DFT results

## Al₂O₆SnSr [R32, no. 155]
PBEsol results
E_f: -2.51 eV/atom

## H2CdO2 [P-3m1], -0.8% biaxial strain in the (0001) plane
PBE+D3(BJ) results
minimum optical phonon frequency ω_min at the Γ point (imaginary modes negative): 235.7 cm-1
mean electronic dielectric constant ε∞: 3.522
n∞ (orientational average): 1.877
birefringence n∥ − n⊥ relative to the optic axis: -0.196
expt.: unstrained H2CdO2 (P-3m1): refractive index 1.7 (at 589 nm, least principal value)

## TiNbRu2 [P4/mmm], on the lattice of TiMoRu2
PBEsol results
near-Fermi-level density of states (DOS, window half-width ≈ 0.2 eV): 0.816 states/eV per atom
⟨vF⟩: 4.043 10⁵ m/s

## lithium auride (LiAu) [R3̄m, no. 166]
PBE results
E_f: -0.41 eV/atom

## ordered Si₀.₅Sn₀.₅ [F4̄3m, no. 216]
GFN1-xTB (tight binding) results
remark: without LO-TO splitting
top zone-centre optical mode: 361 cm-1

## Tl2ClBr [Fd-3m]
PET-OMAD-S (machine-learned potential) results
shear modulus (VRH average): 7.03 GPa
Young's modulus E in the Hill approximation: 19.04 GPa
highest Γ-point phonon frequency of the simulation cell: 124.5 cm-1
energy relative to the ordered R3̄m structure: -0.017 meV/atom

## HfTaN [Pmn21], Pmn21 order with 42% unlike pairs
LAK results
near-Fermi-level density of states (DOS, window half-width ≈ 0.4 eV): 0.304 states/eV per atom

## δ′-dititanium nitride, (001)-plane biaxial strain: -2.4%
PET-MAD-S 1.6 (machine-learned potential) results
volume: 12.2 Å³/atom
expt.: unstrained Ti2N (I41/amd): volume 12.58 Å³/atom (diffraction)